| Formula | Space group | System | experiment | Method | Remark | Result |
|---|---|---|---|---|---|---|
| Ta3Si | I4/mmm, no. 139 | constrained to the Zr3Si lattice | unstrained Ta3Si (A15, Pm-3n): band gap = 0 eV (a metal, no gap) | HSE06 hybrid DFT | - | theoretical band gap 0.00 eV |
| CaMgRh2N2 | P4/mmm, no. 123 | - | - | SevenNet-l3i5 (machine-learned potential) | doubtful: the cell and its end members may not have kept one structure | energy of mixing from CaRhN and MgRhN in the P4/mmm structure 95.46 meV/atom |
| CdZnSeTe | I2_12_12_1, no. 24 | - | - | TASK | - | theoretical band gap 2.00 eV |
| ordered Sn0.375Ge0.625 | P-43m, no. 215 | - | - | SOGGA | - | volume 26.7 Å³/atom |
| CdHg2S2Se | C2, no. 5 | - | - | DFT (PBEsol) | - | theoretical smallest direct gap 0.894 eV |
| GaAl2As2Sb | I-4m2, no. 119 | +1.5% [100] uniaxial strain | - | DFT (PBEsol) | without LO-TO splitting | highest zone-center phonon frequency 360 cm-1 |
| MgAl2HfO6 | R3, no. 146 | - | - | r2SCAN meta-GGA | - | elastic constant C33 291.2 GPa; elastic constant C44 105.1 GPa; Poisson's ratio (Hill average) 0.264; longitudinal speed of sound in a polycrystal 7.524 km/s; transverse speed of sound in a polycrystal 4.264 km/s; elastic Debye temperature 661.8 K |
| CrNi5 | Cmmm | - | - | HSE06 hybrid DFT | doubtful | volume 11.8 Å³/atom |
| SrCd2O3 | Immm | - | - | r2SCAN meta-GGA | doubtful | mean electronic relative permittivity 4.836; long-wavelength refractive index (mean over directions) 2.199 |
| InVO4 | Cmcm | - | - | r2SCAN meta-GGA | - | theoretical band gap 3.60 eV |
| Y4AlGa3O12 | P-1, no. 2 | - | - | DFT (PBEsol) | - | static dielectric constant 19.1 |
| strontium dioxide (SrO2) | Cmcm, no. 63 | - | SrO2 (I4/mmm): volume = 13.76 Å³/atom (diffraction) | optB88-vdW | doubtful: it relaxed to a cell whose proportions differ from the given one's by over 8% | volume 17.1 Å³/atom |
| InGaTe2S | Cm | - | - | BEEF-vdW | doubtful: the gap is so narrow that the bands may be inverted | hole mass (harmonic mean over directions) 0.425 m_e |
| wurtzite zinc monosulfide | - | - | ZnS (sphalerite, F-43m): thermal conductivity = 26.6 W/(m K); ZnS (wurtzite, P63mc): thermal conductivity = 27 W/(m K) (in the basal plane); ZnS (zincblende, F-43m): thermal conductivity = 26.4 W/(m K) (273 K, natural mineral) | PET-OMat-S (machine-learned potential) | - | mean lattice thermal conductivity at 300 K 31.42 W/(m K); lattice thermal conductivity across the c axis at 300 K 31.07 W/(m K); lattice thermal conductivity along the c axis at 300 K 32.12 W/(m K); mean lattice thermal conductivity at 300 K with a single isotope of each element 34.54 W/(m K) |
| ordered GeS0.5Te0.5 | Cm, no. 8 | (100) in-plane biaxial strain of +0.5% | - | SevenNet-l3i5 (machine-learned potential) | doubtful: it relaxed to a cell whose proportions differ from the given one's by over 8% | energy relative to the unstrained cell 0.238 meV/atom; mean in-plane stress, positive in tension 0.319 GPa |
| V4C2PS | P-6m2, no. 187 | - | - | SevenNet-l3i5 (machine-learned potential) | - | elastic constant C44 111.3 GPa; Poisson's ratio (Hill average) 0.319; longitudinal speed of sound in a polycrystal 7.056 km/s; transverse speed of sound in a polycrystal 3.636 km/s; elastic Debye temperature 541.3 K |